DFT results

In experiments on ZnSO4 (Pnma), the volume is 11.48 Å³/atom (diffraction). ZnSO4 (space group I-4) was studied in PBEsol+D3(BJ) (remark: doubtful: it relaxed to a cell whose proportions differ from the given one's by over 8%), where its V/N equals 13.1 A^3/atom.
Nb1 S4 Se4 Ta1 Tl6 (space group Cmm2, No. 35) was studied in MACE-MPA-0 (machine-learned potential) (remark: doubtful: it relaxed to a cell whose proportions differ from the given one's by over 8%), where its V/N equals 30.4 A^3/atom.
Measurements on Al1 Cu1 (C2/m) find a volume of 14.03 Å³/atom (diffraction). Al1 Cu1 (space group P4/mmm, No. 123) was studied in SevenNet-l3i5 (machine-learned potential) (remark: doubtful: it relaxed to a cell whose proportions differ from the given one's by over 8%), where its V/N equals 13.4 A^3/atom.
Within MACE-MPA-0 (machine-learned potential), NiAl2 (space group P-3m1) is found to have a V/N of 13.8 A^3/atom.
Ba2Ag4HfZrO8 (space group P-1) was studied in PBEsol, where its V/N equals 17.7 A^3/atom.
Within MACE-MPA-0 (machine-learned potential), Mg3ZnGe4O12 (space group C2) is found to have a V/N of 11.4 A^3/atom.
Within EAM (force field), Mo4 Ta1 (space group Fmmm, No. 69) is found to have a V/N of 16.0 A^3/atom.
N5 Sc4 Y1 (space group C2/m, No. 12) was studied in PBEsol, where its V/N equals 11.8 A^3/atom.
Ga1 In1 N3 Sc1 (space group P21/m, No. 11) was studied in PBE, where its V/N equals 11.5 A^3/atom.
In2 P1 Sb1 (space group Cm, No. 8) was studied in PET-MAD-S 1.6 (machine-learned potential), where its V/N equals 30.0 A^3/atom.
Within CHGNet 0.3.0 (machine-learned potential), Cd1 Se5 Zn4 (space group I-4m2, No. 119) is found to have a V/N of 24.8 A^3/atom.
As measured, TaS2 (Fmm2) has a volume of 35.06 Å³/atom (diffraction). 3R-TaS2 was studied in PBE+D3(BJ), where its V/N equals 18.7 A^3/atom.
As measured, MnWO4 (P2/c) has a volume of 11.50 Å³/atom (diffraction). hübnerite (MnWO4) was studied in PBEsol, where its V/N equals 11.2 A^3/atom.
S2 Se1 Zn3 (space group R3m, No. 160) was studied in PBEsol, where its V/N equals 20.3 A^3/atom.
Within SevenNet-l3i5 (machine-learned potential), Al1 O6 Sr2 Ta1 (space group P4/mcc, No. 124) is found to have a V/N of 12.3 A^3/atom.
Within r²SCAN, Pb2STe (space group Cm) is found to have a V/N of 30.8 A^3/atom.